First-principles data

PET-OMat-S (machine-learned potential) run on Al2GaN4Sc [#156] finished: bulk modulus = 164 GPa
PBE run on C3HfNb2 [#12] finished: volume = 11.6 Å^3/atom
r2SCAN+rVV10 run on calcite-type indium orthoborate finished: heat of formation = -2.34 eV atom⁻¹
MACE-MPA-0 (machine-learned potential) run on ordered Hf0.5Ti0.5N [#123] finished: volume = 10.8 Å^3/atom
PBEsol run on Al2Ga [#164], (0001)-plane biaxial strain: -2.4% (remark: doubtful: the k-mesh, or the interpolation on it, may be too coarse) finished: average in-plane normal stress (+ tensile, − compressive) = -2.344 GPa
AM05 run on CaCu5-type LaCo5 [P6/mmm] finished: near-EF spin polarization = -79.50 %, largest single-site spin moment (m_max) = 1.430 Bohr magnetons [lab value: ordered moment = 1.76 μB (for Co, 293 K, time-of-flight neutron powder diffraction)]
LDA run on N3Ti2Zr [#139] (remark: doubtful: it includes the strain energy of another functional's geometry) finished: heat of formation = -2.36 eV atom⁻¹
PBE run on PtNiS2 [Pmmm], +3% biaxial strain in the (001) plane, other dimensions held finished: calculated energy gap = 0.00 eV